crystal & space group & system & lab value & theory & remark & result \\
\hline
Y4BiAs2Se & P2/m & neutral Se-on-As antisite (site 2 of 2), 32-atom cell, from the pure elements & - & r2SCAN+SOC & doubtful: it includes the strain energy of another functional's geometry & ΔE$_f$ -0.29 eV \\
Ru$_2$Ni$_3$Al$_5$ & Cmmm, No. 65 & (100) surface plane, slab thickness = 6.1 Å & - & HSE06 & - & work function 4.73 eV \\
Fe$_2$Co$_3$ & - & (0001)-oriented film, thickness ≈ 8 Å, indexed as {111} in the underlying cubic cell & - & HSE06 & - & net magnetic moment μ 2.39 Bohr magnetons per atom \\
La$_2$Zn$_3$Ga$_4$Sn & C222, No. 21 & Al atom occupying a Ga lattice site (AlGa) (site 2 of 3), on 1 of 12 sublattice sites & - & HSE06 & - & N(E) within ~0.4 eV of E$_F$ 0.241 states/eV per atom \\
Mo4SSe4Te3 & Cm & neutral Mo-on-Se antisite (site 4 of 4), 24-atom cell, from the pure elements & - & HSE06 & doubtful: it includes the strain energy of another functional's geometry & ΔE$_f$ 4.78 eV \\
Ni$_2$AuCu & I$\bar{4}$m2, No. 119 & (100) surface plane, slab thickness = 7.3 Å & - & BEEF-vdW & - & N(E) within ~0.2 eV of E$_F$ 1.210 states/eV per atom; spin polarisation near the Fermi level -68.48 %; maximum spin magnetic moment on a single atom 0.576 μB \\
BaMgF4 & Cmc21 & - & optical gap = 9.5 eV (absorption onset from transmission and excitation spectra) & HSE06 & - & calculated minimum direct band gap 9.229 eV \\
CsClF$_6$ & R$\bar{3}$, No. 148 & neutral F interstitial (F$_\text{i}$), 24-atom supercell, elemental reference states & - & HSE06 & - & ΔE$_f$ 0.36 eV \\
Hf$_2$Pd$_2$Cu$_2$InGa & P$\bar{4}$m2, No. 115 & neutral vacant Hf site (VHf) (14-fold site), 32-atom supercell, elemental reference states & - & rMS-RPBEl & doubtful: it includes the strain energy of another functional's geometry & ΔE$_f$ 1.69 eV \\
CaRuNiGa2 & I-4m2 & (100) surface, 6.2 Å film & - & r²SCAN & - & N(E) within ~0.2 eV of E$_F$ 0.523 states/eV per atom \\
In$_2$GaTeSe$_2$ & Cm, No. 8 & - & - & SG4 & doubtful: it includes the strain energy of another functional's geometry & E$_f$ -0.38 eV atom⁻¹ \\
Sr$_7$Ag$_3$ & P6$_3$mc, No. 186 & Au atom occupying an Ag lattice site (AuAg), on 1 of 12 sublattice sites & - & PBEsol & - & energy of substitution -1.06 eV \\
Pd5Au2Ag & Pbam & neutral Pd vacancy (site 2 of 3), 32-atom cell & - & MS-B86bl & - & N(E) within ~0.4 eV of E$_F$ 1.094 states/eV per atom \\
Ga$_3$AlAsSb$_3$ & P1, No. 1 & Ge atom occupying a Sb lattice site (GeSb) (site 2 of 3), on 1 of 12 sublattice sites & - & PBEsol & - & energy of substitution 0.57 eV \\
La2YCu3O6 & C2/m & - & - & LDA & doubtful & electron effective mass m* 0.64 m_e \\
SrCaMg$_2$Ag$_4$ & Pmm2, No. 25 & - & - & PBEsol & doubtful: the cell and its end members may not have kept one structure & mixing energy relative to SrCaAg$_6$ and SrCaMg$_6$ in the Pmm2 structure -102.7 meV per atom \\